formula  space group  case  experimental value  theory  remark  result
Sr<sub>2</sub>MgGa<sub>7</sub>  C222  -  -  r2SCAN+D3(BJ)  doubtful: it includes the strain energy of another functional's geometry  energy of mixing from SrGa4 and SrMg4 in the I4/mmm structure -54.21 meV/atom
V<sub>6</sub>AlGe  Pm-3  -  -  HSE06  -  theoretical band gap 0.00 eV
TlZnInI<sub>2</sub>Br<sub>4</sub>  C2  -  -  r2SCAN+D3(BJ)-ATM  -  lowest optical phonon at the zone centre (negative if imaginary) 31.49 cm⁻¹; mean electronic relative permittivity 4.302; long-wavelength refractive index (mean over directions) 2.074
BaGeF<sub>4</sub>  Amm2  -  -  PBEsol  -  volume 17.8 Å³ per atom
Ga<sub>2</sub>Al<sub>2</sub>AsSb<sub>3</sub>  P3m1  (11-20) plane strained biaxially by +2%  -  PBEsol  without LO-TO splitting  highest zone-center phonon frequency 314 cm⁻¹
PbHfO3  R3m  at 15 GPa  PbHfO3 (Pbam) at ambient pressure: volume 13.97 Å³/atom (diffraction)  r2SCAN  -  volume 13.1 Å³ per atom
PtAg<sub>2</sub>CuAl<sub>4</sub>  P3m1  -  -  vdW-DF-C09  -  formation energy -0.33 eV per atom
MgAl2Se4  I-4  -  -  SOGGA  without LO-TO splitting  highest zone-center phonon frequency 374 cm⁻¹
Ga8P5Sb3  Pm  -  -  ωB97X  -  theoretical smallest direct gap 4.698 eV
CsNaPdH<sub>2</sub>  I4mm  (001) plane strained biaxially by +0.75%  -  PBEsol  doubtful  mean electronic relative permittivity 8.062; long-wavelength refractive index (mean over directions) 2.839
MnFe2In3  P4/mmm  -  -  LDA  -  net magnetic moment 1.12 μB per atom
K2PdCl4  P4/mmm  -  -  optB88-vdW  doubtful  hole mass (harmonic mean over directions) 2.552 m_e
GeSn<sub>3</sub>O<sub>8</sub>  C2/m  same cell size and shape as HfSn<sub>3</sub>O<sub>8</sub>  -  HSE06  -  theoretical smallest direct gap 1.968 eV
Al<sub>3</sub>Au<sub>2</sub>Zn  P4/mmm  -  -  r2SCAN  -  density 9.173 g/cm³; mean distance to the nearest neighbour 2.616 Å; lattice constant a 3.501 Å; lattice constant c 7.977 Å; mean distance from the Al site to its 14 nearest neighbours 2.986 Å
CsRbSrS<sub>2</sub>O<sub>8</sub>  R3m  -  -  r2SCAN  -  volume 15.9 Å³ per atom
NbTi<sub>3</sub>Si<sub>4</sub>  Pm  -  -  HSE06  -  formation energy -0.80 eV per atom